When HfTi$_3$O$_8$ (Cm) (shear strain of +2.4% between the [001] and [010] directions) is calculated with GFN1-xTB (tight binding), the calculated VBM–CBM gap is 2.01 eV.

We ran DFT-PBEsol on GaVS$_4$ (Cmcm) (+1.6% biaxial strain parallel to (001)) and found that its calculated VBM–CBM gap is 0.51 eV.

When Sn4CdS5 (I-4m2) is calculated with DFT-PBEsol (remark: without LO-TO splitting), the maximum zone-center phonon frequency (no LO-TO splitting) is 264 cm^-1.

We ran DFT-PBEsol on GaAlN$_2$ (P3m1) and found that its polycrystalline shear modulus in the Voigt-Reuss-Hill approximation is 113.0 GPa, its isotropic Young's modulus in the Voigt–Reuss–Hill (VRH) scheme is 284.3 GPa, its C$_{11}$ is 363.2 GPa, its C$_{12}$ is 132.7 GPa and its C$_{13}$ is 97.60 GPa.

When CdZnS2 (P3m1) is calculated with DFT-PBEsol, the lowest q = 0 optical phonon frequency ν$_{opt}$ (minus sign if imaginary) is 56.52 cm^-1.

When BaGa$_2$H$_2$ (P$\bar{3}$m1) (uniaxial [0001] strain of -3%) is calculated with PET-MAD-S 1.6 (machine-learned potential), the lowest q = 0 optical phonon frequency ν$_{opt}$ (minus sign if imaginary) is 103.4 cm^-1.

We ran DFT-PBEsol on K$_4$ZnP$_2$ (R$\bar{3}$m) (+1% biaxial strain parallel to (0001)) and found that its out-of-plane strain normal to (0001) is -0.343 %.

When NaHg3O2 (Pmma) is calculated with PBE+D3 (remark: doubtful: it includes the strain energy of another functional's geometry), the formation energy is -0.32 eV atom⁻¹.

Experimentally, unstrained NaNO2 (Imm2) has a volume of 13.83 Å³/atom (diffraction). We ran DFT-PBEsol on ferroelectric NaNO$_2$ (uniaxial [010] strain of +0.8%) and found that its volume is 13.4 A^3/atom.

When Pb$_2$O$_3$ (P2$_1$/c) (+3.6% strain along the [100] axis, no transverse cell relaxation) is calculated with DFT-PBEsol, the mean nearest-neighbor separation is 2.194 Å, the shortest bond length from O to its first coordination sphere is 2.139 Å and the first-shell O bond distance (max.) is 2.466 Å.

When ZrZn (Pm-3m) is measured, the volume is 18.56 Å³/atom (diffraction). We ran PET-OMat-S (machine-learned potential) on CsCl-type ZrZn and found that its volume is 18.6 A^3/atom.

We ran DFT-PBEsol on Ta$_2$Ru$_2$IrCo$_3$ (C2/m) (+0.75% biaxial strain parallel to (001)) and found that its first-shell Ru bond distance (max.) is 2.683 Å and its out-of-plane strain normal to (001) is -0.424 %.

We ran DFT-PBE on H$_2$NbSbO$_6$ (R$\bar{3}$) and found that its CBM effective mass is 0.90 m₀.

As measured, TiH2 (I4/mmm) has a volume of 7.25 Å³/atom (diffraction). When ε-TiH2 (I4/mmm) is calculated with revPBE, the volume is 7.3 A^3/atom.

Experimentally, AlAs (zinc blende, F-43m) at ambient pressure has a highest zone-centre phonon of 363 cm⁻¹ (Raman). We ran PBE+D3(BJ) on AlAs (at p = 6 GPa) (remark: without LO-TO splitting) and found that its maximum zone-center phonon frequency (no LO-TO splitting) is 390 cm^-1.

Measurements on Ta (Im-3m) find a bulk modulus of 200 GPa (298 K, isothermal). We ran WC on Ta (Im-3m) and found that its K$_0$ is 209 GPa.

When Pb$_2$GaNbO$_6$ (P4/mmm) is calculated with DFT-PBE, the calculated minimum direct band gap is 1.111 eV.

When SnGe (P6$_3$mc) is calculated with PBEsol+D3(BJ) (remark: doubtful: it includes the strain energy of another functional's geometry), the energy difference ΔE with respect to the zincblende phase is 15.89 meV atom⁻¹.

When RhCo$_3$ (Cmc2$_1$) is calculated with SevenNet-0 (machine-learned potential), the formation energy is 0.03 eV atom⁻¹.

We ran DFT (LDA) on Cd$_6$Se$_5$Te (Cm) (-0.8% biaxial strain parallel to (100)) and found that its cell parameter a is 22.55 Å, its lattice constant b is 4.275 Å, its length of lattice vector c is 6.983 Å, its density is 5.904 g/cm3, its mean nearest-neighbor separation is 2.615 Å and its shortest bond length from Te to its first coordination sphere is 2.735 Å.

When HfWO5 (I4mm) is calculated with DFT-PBE, the formation energy is -2.62 eV atom⁻¹.

When Rb$_2$TaNbO$_6$ (P4/mmm) is calculated with optB88-vdW, the formation energy is -2.99 eV atom⁻¹.

We ran DFT-PBEsol on Pb$_2$SnZr$_3$O$_9$ (P4/mmm) and found that its density is 7.435 g/cm3, its mean nearest-neighbor separation is 2.238 Å, its cell parameter a is 4.137 Å, its length of lattice vector c is 12.41 Å and its mean distance between the zirconium site and the 6 closest atoms is 2.068 Å.

We ran DFT (r2SCAN) on TiSn$_2$GeO$_8$ (Cmm2) (constrained to the HfSn$_2$GeO$_8$ lattice) and found that its hole eff. mass (directional harmonic avg.) is 1.609 m₀.

We ran MACE-MPA-0 (machine-learned potential) on Cd$_2$SnGeO$_6$ (R3) and found that its K$_0$ is 153 GPa.

When B$_2$NP (Pmm2) (at p = 1 GPa) is calculated with mBJ, the CBM effective mass is 0.90 m₀.

Measurements on GaSe (R3m) find a band gap of 2.0 eV. We ran DFT (LDA) on γ-GaSe and found that its calculated VBM–CBM gap is 0.53 eV.

When Ag$_3$In$_4$ (I4/mmm) (+3% biaxial strain parallel to (001)) is calculated with DFT (LDA), the out-of-plane strain normal to (001) is -3.414 %.

When Y (R$\bar{3}$m) (at p = 6 GPa) is calculated with DFT-PBEsol, the average DOS within approximately ±0.2 eV of the Fermi level is 1.246 states/eV per atom and the enthalpy relative to hcp is -19.61 meV atom⁻¹.

When Ba2ZrTiO6 (Pmm2) (+0.5% biaxial strain in the (010) plane) is calculated with DFT-PBE, the volume is 14.4 A^3/atom.

When HfZr$_2$Ti$_2$N$_5$ (R$\bar{3}$m) ((0001) biaxial strain, ε$_∥$ = -2.4%, ε$_⊥$ = 0) is calculated with DFT-PBEsol, the average DOS within approximately ±0.2 eV of the Fermi level is 0.355 states/eV per atom, the total energy per atom referenced to zero strain is 26.45 meV atom⁻¹ and the ⟨σ$_∥$⟩ (tension positive) is -17.07 GPa.

We ran revPBE on FeCoNi2 (Pmma) (on the lattice of FePtNi2) and found that its net spin moment is 1.50 Bohr magnetons per atom.